Calculated properties

Ru2Pt (C2/m) | DFT-r2SCAN | density of electronic states g(E) within roughly 0.2 eV on either side of the Fermi level 0.917 states/eV per atom
Ta6V3Co3C2 (Imm2) | DFT-PBE | length of lattice vector a 8.125 Å | lattice parameter b 8.152 Å | c lattice constant 11.51 Å
Eu2Mn5B4 (Fmmm) | PBE+U | formation enthalpy -0.10 eV per atom
LiAg7O4 (C2/m), +3% biaxial strain in the (100) plane | PBE0@PBE | theoretical band gap E_g 1.86 eV
NiCoAl2 (P4/mmm), on the lattice of RuCoAl2 | vdW-DF-C09 | net spin moment 0.12 μB per atom
K2HgSnCl6 (P4/mmm) | DFT-PBE | formation enthalpy -1.25 eV per atom
WMoN2 (Imm2) | DFT-PBE | density of electronic states g(E) within roughly 0.2 eV on either side of the Fermi level 0.534 states/eV per atom | mean magnitude of the group velocity on the Fermi surface 5.764 10⁵ m/s
Pt2CuAl5 (Pm), on the lattice of Ni2CuAl5 | DFT-PBE | density of electronic states g(E) within roughly 0.2 eV on either side of the Fermi level 0.303 states/eV per atom
ScPb2NbO6 (Pmm2), -1.6% uniaxial strain along [010] | DFT (LDA) | theoretical band gap E_g 2.16 eV; vs lab value: unstrained ScPb2NbO6 (alloy, Pm-3m): band gap 3.2 eV (optical absorption edge)
In2PN (P3m1) | DFT-PBE | formation enthalpy 0.10 eV per atom
BiInSb2Te6, 2D sheet | PBE+D3 (remark: doubtful) | VBM depth below vacuum 4.92 eV
Sr2TiIrS6 (I4/m), at 1.5 GPa | PET-OMat-S (machine-learned potential) | atomic volume 20.6 Å³ per atom